| Formula | Symmetry | System | Theory | Remark | Result | experiment |
|---|---|---|---|---|---|---|
| ordered InAs$_{0.2}$Sb$_{0.8}$ | R$\bar{3}$m | under 6 GPa pressure | r²SCAN | - | lattice constant a 4.102 Å; lattice constant c 51.39 Å; density 7.556 g/cm³; mean distance to the nearest neighbour 2.898 Å; shortest distance from Sb to its first shell of neighbours 2.929 Å; longest distance from Sb to its first shell of neighbours 2.981 Å | - |
| ordered TaTiS$_3$Te$_{0.5}$Se$_{0.5}$ | Cm | - | GGA-PBEsol | - | volume 20.1 Å³/atom | - |
| MoWNbSe$_6$ | P3m1 | - | r²SCAN+rVV10 | - | elastic constant C33 46.49 GPa; elastic constant C44 15.07 GPa; Poisson's ratio (Hill average) 0.231 | - |
| SO$_3$ | P$\bar{4}$2$_1$c | under 2 GPa pressure | r²SCAN+D3(BJ) | - | volume 12.0 Å³/atom | SO3 (Pna21) at ambient pressure: volume 14.34 Å³/atom (diffraction) |
| Al$_2$AgCuS$_2$Te$_2$ | C2 | P1 ordering, 50% unlike pairs | MACE-MPA-0 (machine-learned potential) | - | transverse speed of sound in a polycrystal 1.897 km/s; elastic Debye temperature 218.1 K | - |
| Ga$_2$TeSe$_2$ | P1 | biaxially strained by -2.4% in the (001) plane | r²SCAN | - | volume 26.5 Å³/atom | unstrained Ga2TeSe2 (I41md): volume 28.26 Å³/atom (diffraction) |
| C$_3$H$_5$N$_9$ | P$\bar{1}$ | under 4.5 GPa pressure | rVV10 | - | mean electron mass 1.75 m_e | - |
| LiSc2BiO6 | R3 | -1.5% biaxial strain in the (0001) plane | HSE06 | - | lattice constant a 5.275 Å; lattice constant c 14.54 Å; density 5.715 g/cm³; mean distance to the nearest neighbour 2.044 Å; shortest distance from Li to its first shell of neighbours 2.051 Å; longest distance from Li to its first shell of neighbours 2.051 Å | - |
| zinc blende ZnSe | - | - | Stillinger-Weber (force field) | - | volume 22.8 Å³/atom | volume 22.55 Å³/atom (diffraction) |
| Sc$_3$S$_2$ | R$\bar{3}$m | - | PET-OMAD-S (machine-learned potential) | without LO-TO splitting | top optical phonon 340 cm-1 | - |
| WO3 | Pbcn | +1.2% uniaxial strain along [001] | PBEsol0 | - | calculated band gap 3.42 eV | unstrained WO3 (γ, monoclinic I): band gap 2.6 eV (298 K) |
| Sr4BaO5 | I4/m | - | GGA-PBEsol | - | volume 17.7 Å³/atom | - |
| purple plague (AuAl2) | Fm-3m | - | HSEsol | - | calculated band gap 0.00 eV | band gap 0 eV (a metal, no gap) |
| Al3P2As | C2/c | - | HSE06 | doubtful: it includes the strain energy of another functional's geometry | energy relative to the Immm order 1.633 meV/atom | - |
| C$_2$N$_2$Se$_3$ | Pnma | under 3 GPa pressure | DD-r²SCANH | - | calculated smallest direct gap 3.434 eV | - |
| Y3MnAl3Pb2 intermetallic | P-62m | - | LDA | doubtful: it includes the strain energy of another functional's geometry | energy of formation -0.41 eV/atom | - |
| Au$_2$CaGeS$_2$Se$_2$ | C2 | - | vdW-DF-cx | - | hole mass (harmonic mean over directions) 0.645 m_e | - |
| Co$_3$MoW$_2$ | Pmm2 | - | r²SCAN+rVV10 | - | density of states within about 0.2 eV of the Fermi level 1.070 states/eV per atom | - |
| Sn$_4$Cu$_2$Ni | R$\bar{3}$m | - | MACE-MPA-0 (machine-learned potential) | without LO-TO splitting | top optical phonon 189 cm-1 | - |
| LaOsAl4 | Pmma | +1.2% biaxial strain in the (010) plane | HSE06 | - | calculated band gap 0.00 eV | - |
| Hg$_2$Cd$_5$STe$_6$ | Cm | - | r²SCAN | - | volume 33.8 Å³/atom | - |
| Ca$_2$GeSe$_4$ | P2$_1$/m | - | WC | - | calculated band gap 1.21 eV | - |
| Cu$_2$HPS$_4$ | P1 | - | LDA | - | energy of formation -0.44 eV/atom | - |
| GaNiRhMn | Pmmm | - | GGA-PBEsol | - | bulk modulus 192 GPa | - |
| CoMn$_3$V$_2$Si$_2$ | R3m | - | optB88-vdW | - | volume 11.2 Å³/atom | - |
| SrPdBi2O6 | R3 | - | HSE06 | - | mean electron mass 1.06 m_e | - |
| NbCsO$_3$ | R3m | - | GGA-PBEsol | doubtful | hole mass (harmonic mean over directions) 2.144 m_e | - |
| Cr2FePtNi2 intermetallic | P4mm | - | GGA-PBEsol | - | density 11.24 g/cm³; mean distance to the nearest neighbour 2.495 Å; lattice constant a 2.543 Å; lattice constant c 10.79 Å; mean distance from the Cr site to its 12 nearest neighbours 2.530 Å | - |
| SrCsSb | P6$_3$/mmc | - | MACE-MPA-0 (machine-learned potential) | - | elastic constant C44 20.74 GPa; Poisson's ratio (Hill average) 0.232; longitudinal speed of sound in a polycrystal 3.094 km/s; transverse speed of sound in a polycrystal 1.827 km/s; elastic Debye temperature 177.6 K | - |
| Fe2MnPd | Fm-3m | - | GGA-PBEsol | - | density 9.160 g/cm³ | - |
| ZrTiMoN3 | I4mm | - | MACE-MPA-0 (machine-learned potential) | without LO-TO splitting | top optical phonon 545 cm-1 | - |
| LaTiO3 | Imma | on the lattice of LaGaO3 | HSEsol | - | calculated band gap 0.00 eV | unstrained LaTiO3 (orthorhombic perovskite, Pbnm, Pnma): band gap 0.2 eV |